DFT results

| Compound | Space group | Case | Theory | Remark | Result | experimental value |
|---|---|---|---|---|---|---|
| Al2PAs | Pmn21, No. 31 | - | DFT-LDA | - | volume 21.3 Å³/atom | - |
| fcc cobalt metal | - | spin-polarized, FM | DFT (PBEsol) | - | volume 10.4 Å³/atom | Co (Fm-3m): volume 11.13 Å³/atom (291 K, diffraction) |
| SnZrCa2O6 | P4/mmm, No. 123 | pressurized to 5 GPa | DFT (PBE) | - | lattice constant a 4.062 Å; lattice constant c 8.060 Å; density 4.821 g/cm³; mean distance to the nearest neighbour 2.180 Å; shortest distance from Sn to its first shell of neighbours 1.992 Å; longest distance from Sn to its first shell of neighbours 2.031 Å | - |
| Al2TeSe | P3m1, No. 156 | - | r2SCAN+D3(BJ) | - | hole mass (harmonic mean over directions) 0.437 m_e; shear modulus (Hill average) 16.65 GPa; Young's modulus (Hill average) 41.51 GPa; elastic constant C11 87.15 GPa; elastic constant C12 23.29 GPa | - |
| NiAl (nickel monoaluminide) | R-3m, No. 166 | (0001) biaxial strain, ε = +0.8% | PET-OMat-S (machine-learned potential) | - | energy relative to the unstrained cell 1.174 meV/atom; mean in-plane stress, positive in tension 1.845 GPa | - |
| NiSi3P4 | I-42m, No. 121 | uniaxially strained by +4.5% along [110], zero transverse strain | DFT-LDA | - | energy relative to the unstrained cell 20.65 meV/atom; uniaxial stress, positive in tension 8.326 GPa | - |
| Cd2HgH6 | Immm | - | DFT-LDA | - | density 7.187 g/cm³; mean distance to the nearest neighbour 1.961 Å; lattice constant a 2.993 Å; lattice constant b 4.761 Å; lattice constant c 13.99 Å; mean distance from the H site to its 10 nearest neighbours 2.496 Å | - |
| Ta4N5 | I4/m, No. 87 | - | DFT (PBEsol) | - | density of states within about 0.2 eV of the Fermi level 0.170 states/eV per atom | - |
| Ru2Ag2AlAs | P4mm | - | PET-OMAD-S (machine-learned potential) | - | elastic constant C11 179.5 GPa; elastic constant C12 58.60 GPa; elastic constant C13 107.2 GPa; elastic constant C33 204.3 GPa; elastic constant C44 -48.87 GPa | - |
| FeRu | Pm-3m, No. 221 | - | DFT-LDA | - | elastic Debye temperature 426.0 K | - |
| Ti2SrCaO6 | Pmm2, No. 25 | lattice parameters set to CaSrHf2O6 values | DFT (PBE) | doubtful | mean electron effective mass 0.86 m_e | - |
| NbZrTi2Si4 | Pm, No. 6 | - | DFT (PBE) | - | density of states within about 0.2 eV of the Fermi level 0.468 states/eV per atom | - |
| K2TaSbO6 | Fm-3m | - | DFT (PBEsol) | - | longitudinal speed of sound in a polycrystal 7.473 km/s; transverse speed of sound in a polycrystal 4.445 km/s; elastic Debye temperature 629.5 K | - |
| β-H2NiO2 | - | pressurized to 2 GPa | rev-vdW-DF2 | without LO-TO splitting | highest zone-center phonon frequency 3591 cm-1 | H2NiO2 (beta, brucite type, P-3m1) at ambient pressure: highest zone-centre phonon 3636 cm⁻¹ (powder, 300 K, FTIR transmission) |
| Al2Ga3InP6 | Cm, No. 8 | - | revTPSS | doubtful: it includes the strain energy of another functional's geometry | formation energy -0.39 eV/atom | - |
| ZnLiAgS2 | I-4m2, No. 119 | - | PET-OMat-S (machine-learned potential) | - | volume 18.1 Å³/atom | - |
| TiSe2 (titanium(IV) selenide) | - | freestanding sheet, under an in-plane biaxial strain of -1.5% | DFT (PBEsol) | - | work function 5.31 eV | - |
| W2SeTe3 | P3m1, No. 156 | -2.4% biaxial (0001) strain at constant perpendicular cell length | PBE+D3(BJ) | doubtful | static dielectric constant 17.8 | - |
| ZnCd2F6 | Immm, No. 71 | pressurized to 6 GPa | rev-vdW-DF2 | - | mean electron effective mass 0.38 m_e | - |
| BiLiCs2Cl6 | Fm-3m, No. 225 | pressurized to 4 GPa | DFT (PBE) | - | volume 26.9 Å³/atom | - |
| CuPdLa2Sb4 | P-4m2, No. 115 | - | DFT (PBEsol) | - | lattice constant a 4.416 Å; lattice constant c 10.01 Å; density 7.952 g/cm³; mean distance to the nearest neighbour 2.930 Å; shortest distance from Pd to its first shell of neighbours 2.664 Å; longest distance from Pd to its first shell of neighbours 2.664 Å | - |
| WTiO5 | I4mm, No. 107 | pressurized to 16 GPa | B3LYP | - | calculated smallest direct gap 2.530 eV | - |
| baddeleyite-type hafnium dioxide | - | pressurized to 5 GPa | GLLB-SC | doubtful | hole mass (harmonic mean over directions) 2.005 m_e | - |
| HfMo2N3 | P-3m1 | - | SevenNet-l3i5 (machine-learned potential) | - | elastic Debye temperature 461.1 K | - |
| ZnTlGaO4 | R3m | on the lattice of ZnTlAlO4 | DFT (PBE) | - | shear modulus (Hill average) 45.63 GPa; Young's modulus (Hill average) 125.8 GPa; elastic constant C11 231.8 GPa; elastic constant C12 148.1 GPa; elastic constant C13 133.5 GPa | - |
| Zr2Hf3S5Te5 | P3m1, No. 156 | (0001) biaxial strain, ε = +1.5% | r2SCAN+D3(BJ) | doubtful | density of states within about 0.4 eV of the Fermi level 0.139 states/eV per atom | - |
| Li2Na3F5 | R-3m, No. 166 | uniaxial [0001] strain of +3% | DFT (PBEsol) | - | lattice constant a 3.073 Å; lattice constant c 39.52 Å; density 2.742 g/cm³; mean distance to the nearest neighbour 2.179 Å; shortest distance from Li to its first shell of neighbours 2.114 Å; longest distance from Li to its first shell of neighbours 2.114 Å | - |
| CuO | P42/mmc | - | DFT (PBEsol) | without LO-TO splitting | highest zone-center phonon frequency 539 cm-1 | CuO (monoclinic (tenorite), C2/c): highest zone-centre phonon 625 cm⁻¹ (powder, 300 K, Raman spectroscopy) |
| LaPd2As2 | P4/mmm | - | DFT (PBE) | - | bulk modulus 93 GPa | - |
| KLiTaNbO6 | R3 | - | DFT (PBEsol) | - | formation energy -2.66 eV/atom | - |
| Ti4HfN5 | R-3m, No. 166 | (0001) biaxial strain, ε = -2% | DFT (PBEsol) | - | lattice constant a 2.965 Å; lattice constant c 37.43 Å; density 7.692 g/cm³; mean distance to the nearest neighbour 2.109 Å; shortest distance from Ti to its first shell of neighbours 2.097 Å; longest distance from Ti to its first shell of neighbours 2.105 Å | - |
| SiS2 (silicon(IV) sulfide) | P63/mmc, No. 194 | - | PET-MAD-S 1.6 (machine-learned potential) | doubtful: it includes the strain energy of another functional's geometry | formation energy -0.15 eV/atom | SiS2 (Ibam): formation enthalpy -250.6 kJ/mol (298 K) |